Task: estimate the r²SCAN result for cubic barium titanate (space group Pm-3m, no. 221).
Answer: electron band mass 0.62 m_e
When BaTiO3 (P4mm) is measured, the electron mass is 6.5 m_e (n-type).

Task: estimate the PBE result for intermetallic Ru2Pt2NiAl5 (space group P4mm, no. 99).
Answer: elastic stiffness constant C33 311.3 GPa and elastic stiffness constant C44 92.39 GPa

Task: estimate the r²SCAN result for the (0 1 0) face of titanium vanadium silicide TiVSi4 (space group P21/m, no. 11) (7.1 Å thick) (remark: doubtful: it includes the strain energy of another functional's geometry).
Answer: specific surface energy 1.60 J/m^2

Task: estimate the r²SCAN result for the point defect N(S) (site 3 of 3) in aluminum sulfide (Al2S3) (space group Cc, no. 9) (substituted fraction x = 1/18).
Answer: total magnetization of the cell 1 μ_B and maximum local spin moment 0.565 μ_B

Task: estimate the PBEsol result for the (0 1 0) face of yttrium rhenium aluminum antimonide Y2Re2AlSb (space group Amm2, no. 38) (8.4 Å thick).
Answer: average nearest-neighbour interatomic distance 2.673 angstrom, geometric slab thickness excluding atomic radii 6.720 angstrom and minimum nearest-neighbour distance 2.371 angstrom

Task: estimate the LDA result for the neutral point defect V(S) (site 1 of 2) in Pt3S2Se4 (space group P3m1, no. 156) (36 atoms per supercell, pure elements as reference) (remark: doubtful: it includes the strain energy of another functional's geometry).
Answer: formation energy 2.14 eV

Q: What does PBEsol give for scandium aluminate (ScAlO3) (space group C2/m, no. 12)?
A: The V/N is 11.2 A^3/atom.
In experiments on ScAlO3 (Pnma), the volume is 9.30 Å³/atom (293 K, diffraction).

Task: estimate the PBEsol result for the (11-20) surface of CdZnAsI (space group R3m) (6.6 Å film).
Answer: specific surface energy 0.21 J/m^2

Task: estimate the HSE06@PBE result for the (11-20) surface of MgCdZn2S4 (space group P3m1) (7.8 Å film).
Answer: electron affinity (EA) 3.36 eV

Task: estimate the r²SCAN result for the (1 0 0) face of ordered Mg0.6Zn0.4O (space group C2/m, no. 12) (12.9 Å thick).
Answer: work function Φ 5.06 eV

Task: estimate the PBEsol result for a 2D slab of aluminum phosphide (AlP).
Answer: electron affinity (EA) 3.12 eV

Task: estimate the r2SCAN+rVV10 result for ordered Si0.5Ge0.5C (space group P4/mmm, no. 123).
Answer: V/N 9.3 A^3/atom

Q: What does PBE give for a thin (111)-oriented layer of intermetallic Fe3Pt (with a thickness of about 9 Å) (remark: doubtful)?
A: The spin polarization around the Fermi energy is -76.94 %.

Q: What does PET-MAD-S 1.6 (machine-learned potential) give for the neutral point defect V(Nb) in zirconium niobium nitride ZrNbN2 (space group P-6m2, no. 187) (36 atoms per supercell, pure elements as reference)?
A: The formation energy is 3.25 eV.

Task: estimate the PBEsol result for the neutral point defect V(Sn) in hafnium tin oxide HfSnO4 (space group Cmmm, no. 65) (-0.75% biaxial strain in the (001) plane ({001} in the parent tetragonal cell), 24-atom supercell, referenced to the pure elements).
Answer: formation energy 10.51 eV

Task: estimate the r²SCAN result for A15 Nb3Ga (space group Pm-3n, no. 223).
Answer: ρ_calc 8.422 g cm⁻³, average nearest-neighbour interatomic distance 2.656 angstrom, lattice constant a 5.160 angstrom and mean bond length at the Ga site for 12-fold coordination 2.885 angstrom
Experimentally, it has a = 5.17 Å (A15).

Q: What does PBEsol give for As substituting for Se in a sheet of In2SeS (1 in 8)?
A: The electron affinity (EA) is 5.62 eV.

Task: estimate the r²SCAN result for the (010) surface of HfTiSi2 (space group P21/m) (9.2 Å film).
Answer: work function Φ 3.74 eV

Q: What does MACE-MPA-0 (machine-learned potential) give for intermetallic Co3Au (space group Pm-3m, no. 221)?
A: The polycrystalline longitudinal elastic wave velocity vl is 4.883 km s⁻¹, the S-wave velocity of the polycrystalline material is 2.616 km s⁻¹ and the elastic Debye temperature θD is 373.0 K.

Q: What does SevenNet-0 (machine-learned potential) give for the (0001) face of D019 Ni3Sn (6.3 Å thick)?
A: The specific surface energy is 1.22 J/m^2.

Task: estimate the PBEsol result for the neutral point defect Ir(Si) (6-fold site) in titanium iridium silicide TiIrSi2 (space group P21/m, no. 11) (32-atom host supercell).
Answer: near-Fermi-level density of states (DOS, window half-width ≈ 0.4 eV) 0.546 states/eV per atom

Q: What does r2SCAN+D3(BJ) give for a sheet of BiSbTe3 (space group C2/m) (2 layers)?
A: The IP is 4.90 eV.

Task: estimate the PBE+D3(BJ) result for a sheet of TlGaTeS (space group R3m) (1 layer).
Answer: cleavage energy 0.33 J/m^2

Q: What does PET-MAD-S 1.6 (machine-learned potential) give for La4AgHgCu2Sb8 (space group I-42m, no. 121)?
A: The formation enthalpy is -0.78 eV per atom.

Task: estimate the SevenNet-0 (machine-learned potential) result for a neutral In vacancy in Al3InN4 (space group Pm-3m) (32-atom cell, from the pure elements).
Answer: formation energy 2.62 eV

Q: What does PBE give for Zn substituting for In in InSb (space group P3m1) (1 in 18)?
A: The lattice constant a is 4.657 angstrom, the c lattice constant is 7.680 angstrom, the avg. dopant–NN distance (4 neighbors) is 2.699 angstrom and the ΔV_atom/V_atom is -1.399 %.

Task: estimate the PBE result for the (1 0 0) face of melilite-type La2Si3N4O3 (11.7 Å thick).
Answer: electron affinity (EA) 1.90 eV

Q: What does PBE+D3(BJ) give for beta-indium monoselenide?
A: The lattice constant a is 4.040 angstrom, the c lattice constant is 16.75 angstrom, the ρ_calc is 5.437 g cm⁻³, the average nearest-neighbour interatomic distance is 2.663 angstrom and the mean interlayer spacing ⟨d⟩ is 8.375 angstrom.
In experiments on it, a = 4, c = 16.62 Å (powder, X-ray diffraction) and the density is 5.55 g/cm³ (hexagonal).

Q: What does r²SCAN give for Ag2BrCl (space group P4/mmm)?
A: The V/N is 22.8 A^3/atom.

Q: What does PET-OMat-S (machine-learned potential) give for the (001) surface of epsilon-Ti2N (space group P42/mnm) (7.6 Å film)?
A: The specific surface energy is 2.55 J/m^2.

Q: What does r²SCAN give for the (0 1 0) face of intermetallic NbSn2 (space group Fddd, no. 70) (7.4 Å thick)?
A: The work function Φ is 4.12 eV.

Task: estimate the LDA result for a neutral Al vacancy in ZnCdAl4O8 (space group F-43m) (28-atom cell, from the pure elements) (remark: doubtful: it includes the strain energy of another functional's geometry).
Answer: formation energy 12.15 eV